Calculated properties

[r²SCAN+rVV10] Tl₂CsSbTe₄ (No. 121): volume per atom = 38.3 Å³/atom
[r²SCAN+U] FeNiY₂O₆ (No. 14): volume per atom = 11.0 Å³/atom
[PBE] Co₃CrTa₂Sb₃ (No. 44): volume per atom = 17.5 Å³/atom
[r2SCAN] Ga₁₀Co₁₀Zr₁₀H₉ (No. 81): volume per atom = 12.6 Å³/atom
[r²SCAN+rVV10] CrAg₃O₄Cl (No. 129): volume per atom = 15.5 Å³/atom [measured: volume 16.10 Å³/atom (293 K, diffraction)]
[r2SCAN] AlTi4N3 (P63/mmc): volume per atom = 11.2 Å³/atom [measured: volume 11.33 Å³/atom (diffraction)]
[LAK] ZnMg₂P₂ (No. 10): volume per atom = 18.5 Å³/atom
[r²SCAN+U] Tc₂Ti₂Ba₃O₁₁ (No. 35): volume per atom = 12.8 Å³/atom
[r2SCAN] IrMnGe (No. 189): volume per atom = 15.0 Å³/atom
[r²SCAN+rVV10] TlNi₂As₂ (No. 139): volume per atom = 19.2 Å³/atom
[r²SCAN+rVV10] N₂O₄ (No. 12), no spin: volume per atom = 14.1 Å³/atom [measured: N2O4 (P21/c): volume 13.54 Å³/atom (228 K, diffraction)]
[r2SCAN] KN₃ (No. 12): volume per atom = 16.7 Å³/atom [measured: KN3 (I4/mcm): volume 16.62 Å³/atom (diffraction)]
[r²SCAN+U] Co₂O₃ (No. 2): volume per atom = 9.5 Å³/atom
[r2SCAN] AlKF₄ (No. 123): volume per atom = 13.7 Å³/atom [measured: AlKF4 (P4/mbm): volume 13.05 Å³/atom (diffraction)]
[r2SCAN] Os₂ScGe (No. 225): volume per atom = 14.9 Å³/atom
[PBE] Ir₅WBaB₂ (No. 123): volume per atom = 16.5 Å³/atom
[r2SCAN] Cs2ZrF6 (Fm-3m): volume per atom = 21.9 Å³/atom [measured: Cs2ZrF6 (P-3m1): volume 19.81 Å³/atom (diffraction)]
[r2SCAN] Al₂Cs₂As₂O₇ (No. 164): volume per atom = 16.8 Å³/atom
[r²SCAN+rVV10] arsenolite (As₄O₆): volume per atom = 16.3 Å³/atom [measured: volume 16.97 Å³/atom (295 K, diffraction)]
[r2SCAN] ordered NaGe₀.₅Si₀.₅ (No. 15), no spin: volume per atom = 24.1 Å³/atom
[PBE] CoLaGe₃ (No. 107): volume per atom = 18.9 Å³/atom [measured: volume 18.67 Å³/atom (diffraction)]
[r²SCAN+rVV10] FeCs₂Br₆ (No. 225): volume per atom = 32.1 Å³/atom
[r²SCAN+U] NaAlCrF6 (P-421m): volume per atom = 12.2 Å³/atom
[PBE] In₅Ir₉B₄ (No. 189): volume per atom = 15.9 Å³/atom